Calculated properties

compound, space group, method, volume [Å³/atom], lab value
C₁₈H₁₀Cl₂O₂S₂, "P2₁/c, no. 14", rVV10, 11, "volume = 11.04 Å³/atom (130 K, diffraction)"